DFT results

NaMnAs [P4/nmm, no. 129] | r2SCAN meta-GGA | total magnetic moment per atom 0.00 μB per atom
Bi₃Te₂Se [P3̄m1, no. 164] | r2SCAN meta-GGA | total magnetic moment per atom 0.00 μB per atom
Hg2ZnSe3 [Imm2] | r2SCAN meta-GGA | total magnetic moment per atom 0.00 μB per atom
ordered Ba₀.₅Sr₀.₅O [R3̄m, no. 166] | r2SCAN meta-GGA | total magnetic moment per atom 0.00 μB per atom
ZnTe [F-43m] | PBE0 | total magnetic moment per atom 0.00 μB per atom
BiZnO₃ [R3, no. 146] | r2SCAN meta-GGA | total magnetic moment per atom 0.00 μB per atom
Tm3MgRh4 [R-3m] | r2SCAN meta-GGA (remark: 4f moments left out) | total magnetic moment per atom 0.00 μB per atom
LuAl₃C₃ [P6₃/mmc, no. 194] | HSE06 hybrid DFT | total magnetic moment per atom 0.00 μB per atom
Na₃Ag₃Ga₈ [Immm, no. 71] | r2SCAN meta-GGA | total magnetic moment per atom 0.00 μB per atom
1T-HfSe2 [P-3m1] | r2SCAN+rVV10 | total magnetic moment per atom 0.00 μB per atom
Zn₃CrN₄ [Pmn2₁, no. 31] | r2SCAN meta-GGA | total magnetic moment per atom 0.00 μB per atom
Bi2ZnF8 [C2/m] | HSE06 hybrid DFT | total magnetic moment per atom 0.00 μB per atom
Ba₃CdNb₂O₉ [P3̄m1, no. 164] | r2SCAN meta-GGA | total magnetic moment per atom 0.00 μB per atom
Pr₂Ir₃Al₉ [Cmcm, no. 63] | r2SCAN meta-GGA (remark: 4f moments left out) | total magnetic moment per atom 0.00 μB per atom
SmNiSi₃ [Cmmm, no. 65] | r2SCAN meta-GGA (remark: 4f moments left out) | total magnetic moment per atom 0.00 μB per atom
TiCrB4 [P6/mmm] | r2SCAN meta-GGA | total magnetic moment per atom 0.33 μB per atom
Zn₃AlRhO₆ [R3m, no. 160] | r2SCAN meta-GGA | total magnetic moment per atom 0.00 μB per atom
monoclinic BiMnO₃ [C2/c, no. 15] | r2SCAN+U | total magnetic moment per atom 0.80 μB per atom; vs experimental value: saturation moment per atom 0.72 μB (monoclinic distorted perovskite, ceramic, 5 K, magnetometry)
CaCo₂Si₃ [I4/mmm, no. 139] | r2SCAN meta-GGA (remark: the magnetic order is undecided) | total magnetic moment per atom 0.03 μB per atom
Sc₂Nb [C2/m, no. 12] | r2SCAN meta-GGA | total magnetic moment per atom 0.00 μB per atom
Mg₂RuGe [Fm3̄m, no. 225] | r2SCAN+rVV10 | total magnetic moment per atom 0.00 μB per atom
MgHfO₃ [R3̄, no. 148] | r2SCAN+rVV10 | total magnetic moment per atom 0.00 μB per atom
Sc₂GeSe [I4₁/amd, no. 141] | r2SCAN meta-GGA | total magnetic moment per atom 0.00 μB per atom
Ag4Te5S [Pmmn] | r2SCAN meta-GGA | total magnetic moment per atom 0.00 μB per atom
perovskite RbMnF3 [Pm-3m] | r2SCAN+rVV10 | total magnetic moment per atom 0.00 μB per atom
La₃ZnGa₂ [P3̄m1, no. 164] | r2SCAN meta-GGA | total magnetic moment per atom 0.00 μB per atom
Cu2Zn [P-3m1] | r2SCAN meta-GGA | total magnetic moment per atom 0.00 μB per atom
SrSn₂O₃ [Pcca, no. 54] | r2SCAN+rVV10 | total magnetic moment per atom 0.00 μB per atom
HoPtAs [P6₃/mmc, no. 194] | r2SCAN meta-GGA (remark: 4f moments left out) | total magnetic moment per atom 0.00 μB per atom
Cs₂SiAs₂ [Ibam, no. 72] | r2SCAN meta-GGA | total magnetic moment per atom 0.00 μB per atom
NbPtGe [Pnma, no. 62] | r2SCAN meta-GGA | total magnetic moment per atom 0.00 μB per atom
LuMoO₄ [P2/c, no. 13] | r2SCAN meta-GGA | total magnetic moment per atom 0.00 μB per atom